Calculated properties

Compound  Symmetry  System  Theory  Remark  Result  experimental value
rock-salt barium selenide  -  -  DFT (LDA)  -  theoretical minimum direct band gap 1.900 eV  smallest direct gap = 3.66 eV (NaCl type, single crystal, 2 K, direct gap at X point)
calcite-type aluminum orthoborate  -  -  DFT (PBE)  -  theoretical minimum direct band gap 6.028 eV  -
Heusler LuNi₂Sn  #225  -  MS2  -  volume per atom 16 Å^3/atom  volume = 15.97 Å³/atom (diffraction)
normal spinel magnesium orthostannate  #227  -  PET-OMAD-S (machine-learned potential)  -  isotropic average of the lattice thermal conductivity tensor at room temperature 26.17 W/(m K); κl,avg (300 K, no isotope scattering) 27.45 W/(m K)  -
W₂Ag  #164  -  RPBE  doubtful: it includes the strain energy of another functional's geometry  formation energy per atom 0.6 eV/atom  -
6H-silicon carbide  #186  initial structure: P63mc, variant 2  hybrid DFT (HSE06)  -  theoretical bandgap 2.9 eV  band gap = 3.02 eV (6-layer polytype, an indirect gap, less the exciton's binding energy, at 4.2 K, by photoluminescence)
zinc sulphide (ZnS)  #216  fixed ZnSe cell  GW (G₀W₀@PBE)  -  theoretical bandgap 2.6 eV  unstrained ZnS (F-43m): band gap = 3.7 eV (295 K, optical transmission)
TiSi₂C₃  #156  +1.5% biaxial (0001) strain at constant perpendicular cell length  DFT (LDA)  -  elastic strain energy 7.847 meV per atom; ⟨σ∥⟩ (tension positive) 7.454 GPa  -
NbGa₃  #139  -  DFT (PBEsol)  -  C13 58.15 GPa; C33 275.9 GPa; C44 88.12 GPa; Poisson's ratio νH in the Hill approximation 0.214; longitudinal wave velocity of the polycrystalline aggregate 5.753 km/s; transverse acoustic velocity vT in polycrystalline form 3.470 km/s  -
B2 cobalt aluminide  -  -  DFT (r2SCAN)  -  volume per atom 11 Å^3/atom  -
rhombohedral KNbO3  R3m  -2.25% biaxial strain in the (0001) plane, other dimensions held  RPBE  -  electron effective mass 0.96 m_0  -
MgAl₂Se₄ spinel  -  -  PET-MAD-S 1.6 (machine-learned potential)  -  lowest zone-centre optic mode frequency (negative when imaginary) 91.63 cm-1; isotropic average of the lattice thermal conductivity tensor at room temperature 7.350 W/(m K); κl,avg (300 K, no isotope scattering) 7.530 W/(m K)  -